First-principles data

ZnTeO₄ (P2/c, monoclinic), +2.4% biaxial strain in the (010) plane; r2SCAN (remark: without LO-TO splitting); ω_max(Γ) 761 cm-1
In₅Ga₂P₇ (Imm2, orthorhombic); PET-OMat-S (machine-learned potential); formation energy -0.27 eV per atom
sphalerite (ZnS), -2% biaxial strain in the (111) plane; PET-MAD-S 1.6 (machine-learned potential); average lattice thermal conductivity at room temperature 47.23 W/(m·K); lattice contribution to the thermal conductivity normal to the c axis at room temperature 44.17 W/(m·K); c-axis κ_lat at room temperature 53.33 W/(m·K); mean phonon thermal conductivity κph at room temperature, excluding phonon-isotope scattering 56.08 W/(m·K); vs experiment: unstrained ZnS (F-43m): thermal conductivity = 27 W/(m K) (m-ZnS grade); unstrained ZnS (sphalerite, F-43m): thermal conductivity = 26.6 W/(m K) (single crystal, 273 K); unstrained ZnS (zincblende, F-43m): thermal conductivity = 26.4 W/(m K) (273 K, mineral)
full-Heusler Co₂FeGe, +0.8% uniaxial strain along [111]; r2SCAN; minimum optical phonon frequency ω_min at the Γ point (imaginary modes negative) 208.7 cm-1
ZnMg₄Se₅ (I4̄m2, tetragonal); r2SCAN (remark: without LO-TO splitting); ω_max(Γ) 342 cm-1
GaAlIn₂Se₄ (P1, triclinic); HSE06; calculated direct band gap 1.125 eV
CdPb₂S₃ (Cmcm, orthorhombic); PET-MAD-S 1.6 (machine-learned potential); formation energy -0.70 eV per atom
SnSi₇ (R3m, rhombohedral); revM06; calculated direct band gap 2.270 eV
SnCu₂Ca₂ (Cmmm, orthorhombic); HSE06; average DOS within approximately ±0.2 eV of the Fermi level 0.372 states/eV per atom
Al3PAs2 (P3m1), +0.8% biaxial strain in the (0001) plane; DD-r²SCANH; calculated bandgap energy 2.30 eV
Ni₄PdMn (F4̄3m, cubic); mBEEF (remark: doubtful); electron spin polarization in an energy window around EF -63.65 %
Al₆Co₄NbTa (I4/mmm, tetragonal), +0.5% biaxial strain in the (100) plane; optB88-vdW; average DOS within approximately ±0.4 eV of the Fermi level 0.525 states/eV per atom
Mg₂SSe (R3̄m, rhombohedral), +0.5% biaxial strain in the (0001) plane; GW (G0W0 from PBE); calculated bandgap energy 3.29 eV
P2Te3 (C2/m); LDA; calculated bandgap energy 0.00 eV
Ni₆NbSi (P6̄m2, hexagonal); r2SCAN; calculated bandgap energy 0.00 eV
L12 Ir₃Ti (Pm3̄m, cubic), +2% biaxial strain in the (111) plane; PBEsol; average volume per atom 14.5 Å3/atom; vs experiment: unstrained Ir3Ti (Pm-3m): volume = 14.21 Å³/atom (diffraction)
Mg₂K₂AsP (P4mm, tetragonal), 1 + 1 superlattice; LAK (remark: doubtful); hole eff. mass (directional harmonic avg.) 0.771 m_0
Nb₂TiBaO₈ (C2/m, monoclinic); SevenNet-l3i5+D3(BJ) (machine-learned potential); average volume per atom 16.6 Å3/atom
Ga3AlPBi3 (Pmm2); PET-MAD-S 1.6 (machine-learned potential); average volume per atom 28.7 Å3/atom
GaTl₂AgF₆ (P3̄m1, trigonal); r2SCAN; formation energy -2.18 eV per atom
SnPtS4 (P-3m1), +4.5% uniaxial strain along [1-100], other dimensions held; PET-OMat-S+D3(BJ) (machine-learned potential); E_strained − E_unstrained 18.99 meV atom⁻¹; longitudinal stress in uniaxial tension (+) or compression (−) 6.558 GPa
K2AlH5 (P4/mmm); LDA; minimum optical phonon frequency ω_min at the Γ point (imaginary modes negative) 105.2 cm-1
WNb (Fd3̄m, cubic); r²SCAN+D3(BJ); average DOS within approximately ±0.2 eV of the Fermi level 0.629 states/eV per atom; ⟨vF⟩ 7.497 10⁵ m/s; free-carrier plasma energy averaged over all directions 8.101 eV; ρ × λ (directional average) 6.772 10⁻¹⁶ Ω m²; relative energy E_rel (reference: Cmmm structure) -21.38 meV atom⁻¹
CsRhSe2 (R3m); r²SCANh; calculated bandgap energy 1.77 eV
SnGe₃O₈ (P2/m, monoclinic); r2SCAN; minimum optical phonon frequency ω_min at the Γ point (imaginary modes negative) 138.8 cm-1; average lattice thermal conductivity at room temperature 30.23 W/(m·K); mean phonon thermal conductivity κph at room temperature, excluding phonon-isotope scattering 31.51 W/(m·K)
PtNaPO₄ (I4/mcm, tetragonal); MACE-MPA-0+D3(BJ) (machine-learned potential); formation energy -1.67 eV per atom
K2PbCl6 (P-3m1); PBEsol; electron effective mass m* 0.46 m_0
InY₅N₆ (P2/m, monoclinic), +0.8% biaxial strain in the (010) plane; HSE06; cell length a 5.987 Å; length of lattice vector b 3.417 Å; length of lattice vector c 8.431 Å; ρ_calc 6.195 g/cc; mean nearest-neighbour distance 2.411 Å; shortest bond length from Y to its first coordination sphere 2.404 Å
SrHfP2O8 (C2/m); HSE06; calculated bandgap energy 6.63 eV
SnHgCuNaSe₄ (I4̄, tetragonal), +2.4% biaxial strain in the (110) plane; PBEsol; E_strained − E_unstrained 7.120 meV atom⁻¹; average of the two in-plane principal stresses (tension taken as positive) 1.767 GPa
Al₂Ga₂P₃As (Pmm2, orthorhombic); LDA+SOC (remark: doubtful: it includes the strain energy of another functional's geometry); formation energy -0.47 eV per atom
SnZn₂Pt₂ (P3̄m1, trigonal); SevenNet-0 (machine-learned potential); B0 119 GPa